formula & space group & system & experiment & method & result \\
\hline
SiC6P2H18Cl4 & P21/c & - & volume 11.17 Å³/atom (120 K, diffraction) & r²SCAN+rVV10 & atomic volume 10.8 Å3/atom \\
TaNi₁₅Si₂₄ (202̄1) surface & P3m1 & non-spin-polarized & - & r2SCAN & surface energy γ 1.61 J/m2 \\
rock-salt ZrC & Fm3̄m & - & shear modulus 162 GPa (298 K), Young's modulus 400 GPa (B1) & PBEsol & shear modulus 171 GPa; modulus of elasticity in tension 413 GPa \\
CsVN2 & Fd-3m & - & - & r2SCAN & magnetic moment 0.00 μB/atom \\